DFT results

Within GGA-PBE, tetragonal La₃Al (#123) is found to have a magnetic moment of 0.0 μ_B/atom.
MnSO3F2 (Cc) was studied in r2SCAN+U, where its magnetic moment equals 0.0 μ_B/atom.
BaSnS2 (P21/c) was studied in r2SCAN+rVV10, where its magnetic moment equals 0.0 μ_B/atom.
Within r2SCAN+D3, Ca(OH)Cl·H2O (Cm) is found to have a magnetic moment of 0.0 μ_B/atom.
rhombohedral Na₂RhTeO₆ (#146) was studied in r²SCAN (remark: the magnetic order is undecided), where its magnetic moment equals 0.1 μ_B/atom.
tetragonal Sr₂CrOsO₆ (#87) was studied in GGA-PBE, where its magnetic moment equals 0.0 μ_B/atom. When Sr2CrOsO6 (R-3) is measured, the saturation moment per atom is 0.022 μB (polycrystal, 4.5 K, vibrating-sample magnetometry up to 35 T).
Within PBE+U, NiTeO4 (I41md) is found to have a magnetic moment of 0.0 μ_B/atom.
orthorhombic NaMnBr₄ (#43) was studied in r2SCAN+U, where its magnetic moment equals 0.7 μ_B/atom.
monoclinic OsBe₃B (#8) was studied in GGA-PBE, where its magnetic moment equals 0.0 μ_B/atom.
Within r²SCAN, hexagonal NaLi₂N (#194) is found to have a magnetic moment of 0.0 μ_B/atom.
Within r²SCAN, AuIn (Cmcm) is found to have a magnetic moment of 0.0 μ_B/atom.
Within r²SCAN, Ni3PbC (Pm-3m) is found to have a magnetic moment of 0.0 μ_B/atom.
hexagonal Na₂LiAs (#194) was studied in r²SCAN, where its magnetic moment equals 0.0 μ_B/atom.
Within r2SCAN+rVV10, trigonal Th₂P₂Te (#164) is found to have a magnetic moment of 0.0 μ_B/atom.
RbBS3 (P21/c) was studied in r²SCAN, where its magnetic moment equals 0.0 μ_B/atom.
monoclinic Al₂VO₄(PO₄) (#5) was studied in HSE, where its magnetic moment equals 0.0 μ_B/atom.
Within r2SCAN+rVV10, orthorhombic CsLuZnSe₃ (#63) is found to have a magnetic moment of 0.0 μ_B/atom.
Within GGA-PBE, Li2HfN2 (P-3m1) is found to have a magnetic moment of 0.0 μ_B/atom.
Within r²SCAN, CaMn2Ga2 (C2/m) is found to have a magnetic moment of 0.0 μ_B/atom.
monoclinic Na₂RaSiO₄ (#11) was studied in r²SCAN, where its magnetic moment equals 0.0 μ_B/atom.
Within r²SCAN, trigonal Re₂SiN₃ (#164) is found to have a magnetic moment of 0.0 μ_B/atom.
Within r²SCAN, tetragonal CaBeSiO₄ (#82) is found to have a magnetic moment of 0.0 μ_B/atom.
trigonal K₃LuV₂O₈ (#164) was studied in r2SCAN+rVV10, where its magnetic moment equals 0.0 μ_B/atom.
Within HSE, LiMgAlF6 (P42nm) is found to have a magnetic moment of 0.0 μ_B/atom.